Task: estimate the Boltzmann equation in the hybrid HSE06 result for VAlO3 (R-3) (temperature: 300) (remark: without scattering by spins).
Answer: orientationally averaged κph at T = 300 K from the BTE with HSE06 force constants 21.60 W m-1 K-1, lowest principal lattice thermal conductivity (LTC) at 300 K from an HSE06 phonon BTE calculation 21.02 W m-1 K-1 and max-to-min anisotropy ratio of the phonon thermal conductivity at 300 K from HSE06 BTE calculations 1.08

Q: What does Boltzmann equation in the hybrid HSE06 give for CuNbO3F (P-1) (temperature: 300) (remark: without scattering by spins)?
A: The orientationally averaged κph at T = 300 K from the BTE with HSE06 force constants is 5.42 W m-1 K-1, the lowest principal lattice thermal conductivity (LTC) at 300 K from an HSE06 phonon BTE calculation is 2.37 W m-1 K-1 and the max-to-min anisotropy ratio of the phonon thermal conductivity at 300 K from HSE06 BTE calculations is 3.01.

Task: estimate the Boltzmann equation in the hybrid HSE06 result for SbO5P (P2_12_12_1) (temperature: 300).
Answer: orientationally averaged κph at T = 300 K from the BTE with HSE06 force constants 5.67 W m-1 K-1, lowest principal lattice thermal conductivity (LTC) at 300 K from an HSE06 phonon BTE calculation 3.31 W m-1 K-1, max-to-min anisotropy ratio of the phonon thermal conductivity at 300 K from HSE06 BTE calculations 2.72, HSE06-BTE average phonon linewidth normalized by frequency at 300 K 1.24 % and coherence (tunnelling) conductivity normalised to total κL at 300 K (HSE06 + BTE) 4.90 %

Task: estimate the Boltzmann equation in the hybrid HSE06 result for spinel MgRh2O4 (Fd-3m) (temperature: 300).
Answer: orientationally averaged κph at T = 300 K from the BTE with HSE06 force constants 71.54 W m-1 K-1, lowest principal lattice thermal conductivity (LTC) at 300 K from an HSE06 phonon BTE calculation 71.54 W m-1 K-1, max-to-min anisotropy ratio of the phonon thermal conductivity at 300 K from HSE06 BTE calculations 1.00 and HSE06-BTE average phonon linewidth normalized by frequency at 300 K 0.47 %

Task: estimate the Boltzmann equation in the hybrid HSE06 result for PtCuSbS3 (P2_12_12_1) (temperature: 300).
Answer: orientationally averaged κph at T = 300 K from the BTE with HSE06 force constants 3.68 W m-1 K-1, lowest principal lattice thermal conductivity (LTC) at 300 K from an HSE06 phonon BTE calculation 2.66 W m-1 K-1, max-to-min anisotropy ratio of the phonon thermal conductivity at 300 K from HSE06 BTE calculations 2.08, HSE06-BTE average phonon linewidth normalized by frequency at 300 K 1.41 % and coherence (tunnelling) conductivity normalised to total κL at 300 K (HSE06 + BTE) 3.51 %

Task: estimate the Boltzmann equation in the hybrid HSE06 result for GaSiO3 (P-31m) (temperature: 300).
Answer: orientationally averaged κph at T = 300 K from the BTE with HSE06 force constants 44.09 W m-1 K-1, lowest principal lattice thermal conductivity (LTC) at 300 K from an HSE06 phonon BTE calculation 30.78 W m-1 K-1, max-to-min anisotropy ratio of the phonon thermal conductivity at 300 K from HSE06 BTE calculations 1.65 and HSE06-BTE average phonon linewidth normalized by frequency at 300 K 0.71 %

Q: What does Boltzmann equation in the hybrid HSE06 give for chalcopyrite GaCuTe2 (temperature: 300)?
A: The orientationally averaged κph at T = 300 K from the BTE with HSE06 force constants is 9.93 W m-1 K-1, the lowest principal lattice thermal conductivity (LTC) at 300 K from an HSE06 phonon BTE calculation is 9.78 W m-1 K-1, the max-to-min anisotropy ratio of the phonon thermal conductivity at 300 K from HSE06 BTE calculations is 1.05, the HSE06-BTE average phonon linewidth normalized by frequency at 300 K is 1.06 % and the coherence (tunnelling) conductivity normalised to total κL at 300 K (HSE06 + BTE) is 1.30 %.
In experiments on it, the thermal conductivity is 5.5 W/(m K) (polycrystal, 97% dense, 300 K, absolute steady-state method).

Task: estimate the Boltzmann equation in the hybrid HSE06 result for Cd3BeS4 (Pmn21) (temperature: 300).
Answer: orientationally averaged κph at T = 300 K from the BTE with HSE06 force constants 6.50 W m-1 K-1, HSE06 lattice thermal conductivity along the least conductive direction at 300 K 6.20 W m-1 K-1, κL,max/κL,min (HSE06, 300 K) 1.09, mean relative phonon linewidth at 300 K (HSE06) 1.2 % and coherence (tunnelling) conductivity normalised to total κL at 300 K (HSE06 + BTE) 1.58 %

Q: What does Boltzmann equation in the hybrid HSE06+D3 give for InGeSe (R-3m) (temperature: 300)?
A: The orientationally averaged κph at T = 300 K from the BTE with HSE06 force constants is 11.98 W m-1 K-1, the lowest principal lattice thermal conductivity (LTC) at 300 K from an HSE06 phonon BTE calculation is 2.73 W m-1 K-1, the max-to-min anisotropy ratio of the phonon thermal conductivity at 300 K from HSE06 BTE calculations is 6.08, the HSE06-BTE average phonon linewidth normalized by frequency at 300 K is 0.50 % and the coherence (tunnelling) conductivity normalised to total κL at 300 K (HSE06 + BTE) is 0.00 %.

Q: What does Boltzmann equation in the hybrid HSE06 give for chalcopyrite AlAgTe2 (temperature: 300)?
A: The orientationally averaged κph at T = 300 K from the BTE with HSE06 force constants is 1.97 W m-1 K-1, the lowest principal lattice thermal conductivity (LTC) at 300 K from an HSE06 phonon BTE calculation is 1.89 W m-1 K-1, the max-to-min anisotropy ratio of the phonon thermal conductivity at 300 K from HSE06 BTE calculations is 1.06 and the HSE06-BTE average phonon linewidth normalized by frequency at 300 K is 2.23 %.

Q: What does Boltzmann equation in the hybrid HSE06+D3 give for BiLuTe3 (R3m) (temperature: 300)?
A: The orientationally averaged κph at T = 300 K from the BTE with HSE06 force constants is 2.76 W m-1 K-1, the lowest principal lattice thermal conductivity (LTC) at 300 K from an HSE06 phonon BTE calculation is 1.764 W m-1 K-1, the max-to-min anisotropy ratio of the phonon thermal conductivity at 300 K from HSE06 BTE calculations is 1.85, the HSE06-BTE average phonon linewidth normalized by frequency at 300 K is 1.17 % and the coherence (tunnelling) conductivity normalised to total κL at 300 K (HSE06 + BTE) is 2.31 %.

Task: estimate the Boltzmann equation in the hybrid HSE06 result for ZnAlPSe (Pmm2) (temperature: 300, grain: 20).
Answer: orientationally averaged κph at T = 300 K from the BTE with HSE06 force constants 21.47 W m-1 K-1, lowest principal lattice thermal conductivity (LTC) at 300 K from an HSE06 phonon BTE calculation 17.12 W m-1 K-1, max-to-min anisotropy ratio of the phonon thermal conductivity at 300 K from HSE06 BTE calculations 1.39, HSE06-BTE average phonon linewidth normalized by frequency at 300 K 1.10 %, coherence (tunnelling) conductivity normalised to total κL at 300 K (HSE06 + BTE) 0.00 % and directionally averaged HSE06 κL at 300 K with 20 nm grains 4.41 W m-1 K-1

Task: estimate the Boltzmann equation in the hybrid HSE06 result for rhombohedral FeBiO3 (R3c) (temperature: 300) (remark: without scattering by spins).
Answer: orientationally averaged κph at T = 300 K from the BTE with HSE06 force constants 3.40 W m-1 K-1, lowest principal lattice thermal conductivity (LTC) at 300 K from an HSE06 phonon BTE calculation 3.13 W m-1 K-1 and max-to-min anisotropy ratio of the phonon thermal conductivity at 300 K from HSE06 BTE calculations 1.13
In experiments on it, the thermal conductivity is 2.17 W/(m K) (295 K, optothermal Raman thermometry).

Q: What does Boltzmann equation in the hybrid HSE06 give for Ni2Ge3O8 (C2/m) (temperature: 300) (remark: without scattering by spins)?
A: The orientationally averaged κph at T = 300 K from the BTE with HSE06 force constants is 17.19 W m-1 K-1, the lowest principal lattice thermal conductivity (LTC) at 300 K from an HSE06 phonon BTE calculation is 12.69 W m-1 K-1 and the max-to-min anisotropy ratio of the phonon thermal conductivity at 300 K from HSE06 BTE calculations is 1.70.

Q: What does Boltzmann equation in the hybrid HSE06 give for Mg2GeO4 (Fd-3m) (temperature: 300)?
A: The orientationally averaged κph at T = 300 K from the BTE with HSE06 force constants is 31.18 W m-1 K-1, the lowest principal lattice thermal conductivity (LTC) at 300 K from an HSE06 phonon BTE calculation is 31.18 W m-1 K-1, the max-to-min anisotropy ratio of the phonon thermal conductivity at 300 K from HSE06 BTE calculations is 1.00, the HSE06-BTE average phonon linewidth normalized by frequency at 300 K is 0.87 % and the coherence (tunnelling) conductivity normalised to total κL at 300 K (HSE06 + BTE) is 2.25 %.

Q: What does Boltzmann equation in the hybrid HSE06 give for Hg2SnSiAs4 (I-4) (temperature: 300) (remark: without scattering by electrons, k-mesh untested)?
A: The orientationally averaged κph at T = 300 K from the BTE with HSE06 force constants is 1.35 W m-1 K-1, the lowest principal lattice thermal conductivity (LTC) at 300 K from an HSE06 phonon BTE calculation is 1.25 W m-1 K-1 and the max-to-min anisotropy ratio of the phonon thermal conductivity at 300 K from HSE06 BTE calculations is 1.13.

Task: estimate the Boltzmann equation in the hybrid HSE06+D3 result for SnP2S6 (R3) (temperature: 300).
Answer: orientationally averaged κph at T = 300 K from the BTE with HSE06 force constants 5.51 W m-1 K-1, lowest principal lattice thermal conductivity (LTC) at 300 K from an HSE06 phonon BTE calculation 1.75 W m-1 K-1, max-to-min anisotropy ratio of the phonon thermal conductivity at 300 K from HSE06 BTE calculations 4.24, HSE06-BTE average phonon linewidth normalized by frequency at 300 K 1.05 % and coherence (tunnelling) conductivity normalised to total κL at 300 K (HSE06 + BTE) 1.26 %

Q: What does Boltzmann equation in the hybrid HSE06 give for half-Heusler TiFeTe (temperature: 300)?
A: The orientationally averaged κph at T = 300 K from the BTE with HSE06 force constants is 27.51 W m-1 K-1, the lowest principal lattice thermal conductivity (LTC) at 300 K from an HSE06 phonon BTE calculation is 27.51 W m-1 K-1, the max-to-min anisotropy ratio of the phonon thermal conductivity at 300 K from HSE06 BTE calculations is 1.00, the HSE06-BTE average phonon linewidth normalized by frequency at 300 K is 0.41 % and the coherence (tunnelling) conductivity normalised to total κL at 300 K (HSE06 + BTE) is 0.49 %.

Task: estimate the Boltzmann equation in the hybrid HSE06 result for B20 RuGe (P2_13) (temperature: 300).
Answer: orientationally averaged κph at T = 300 K from the BTE with HSE06 force constants 11.69 W m-1 K-1, lowest principal lattice thermal conductivity (LTC) at 300 K from an HSE06 phonon BTE calculation 11.69 W m-1 K-1, max-to-min anisotropy ratio of the phonon thermal conductivity at 300 K from HSE06 BTE calculations 1.00, HSE06-BTE average phonon linewidth normalized by frequency at 300 K 0.50 % and coherence (tunnelling) conductivity normalised to total κL at 300 K (HSE06 + BTE) 1.00 %